HSE06 run on Y3BO6 (Cmc2_1, orthorhombic) finished: theoretical energy gap = 6.09 eV
r²SCAN+rVV10 run on Mg9Si2Te12 (P-31m, trigonal) finished: theoretical energy gap = 0.64 eV
HSE06 run on SnPtZr (F-43m, cubic) finished: theoretical energy gap = 1.32 eV
HSE06+D3 run on Ti13P2S27 (P1, triclinic) finished: theoretical energy gap = 0.28 eV
r²SCANh run on Mo8PbBa23O48 (P-1, triclinic) finished: theoretical energy gap = 2.62 eV
r2SCAN run on BaSrGaTaO6 (F-43m) finished: theoretical energy gap = 4.48 eV
r2SCAN run on Zr3AlO (Cmcm) finished: theoretical energy gap = 0.00 eV
r²SCAN+rVV10 run on MnSe (P63mc) finished: theoretical energy gap = 2.34 eV [experiment: MnSe (P63mc): band gap 3.5 eV (nanostructure, optical gap)]
r2SCAN run on Cs12LiAg5BiTa5Te24 (F222) finished: theoretical energy gap = 0.64 eV
r2SCAN run on Au17CoZr36C18 (Amm2, orthorhombic) finished: theoretical energy gap = 0.00 eV
HSE06 run on GaBe2Si2N5 (P2_1, monoclinic) finished: theoretical energy gap = 6.25 eV
r2SCAN run on Ir3Ge2 (P-3m1, trigonal) finished: theoretical energy gap = 0.00 eV